DFT results

Q: What does DFT-r2SCAN give for orthorhombic H<sub>4</sub>Li<sub>3</sub>Rh (Cmcm, orthorhombic)?
A: The crystallographic density D<sub>x</sub> is 2.90 g/cm3, the formation energy ΔE<sub>cp</sub> relative to the most competing phases is -15 meV per atom and the crystal binding energy relative to isolated atoms is 2.91 eV/atom.

Task: estimate the DFT-r2SCAN result for cubic NiPbTh (F-43m, cubic).
Answer: crystallographic density D<sub>x</sub> 11.37 g/cm3, formation energy ΔE<sub>cp</sub> relative to the most competing phases -102 meV per atom and crystal binding energy relative to isolated atoms 5.04 eV/atom

Task: estimate the r²SCANh result for MgCd (Pmma).
Answer: volume per atom 21 Å³ per atom
Measurements on it find a volume of 21.31 Å³/atom (diffraction).

Task: estimate the r²SCAN+rVV10 result for HBO2 (Pna21).
Answer: calculated electronic band gap 7.9 eV

Q: What does DFT-r2SCAN give for cubic BiIS (F-43m, cubic)?
A: The formation energy per atom is -0.5 eV/atom.
Experiment gives BiIS (Pnma) a formation enthalpy of -0.4018 eV/atom (powder, 298 K, decomposition pressure measurements).

Task: estimate the DFT-HSE06 result for tetragonal BiLuNa<sub>2</sub>O<sub>4</sub> (I-4m2, tetragonal).
Answer: volume per atom 14 Å³ per atom

Task: estimate the r²SCAN+rVV10 result for trigonal F<sub>6</sub>Li<sub>2</sub>Th (P321, trigonal).
Answer: volume per atom 11 Å³ per atom

Task: estimate the DFT-r2SCAN result for tetragonal CrNbO<sub>6</sub>Sr<sub>2</sub> (I4/m, tetragonal).
Answer: energy cost of O<sub>2</sub> loss 9.34 eV per molecule and mass of O<sub>2</sub> liberated in step 1 per unit mass of starting material 5.8 %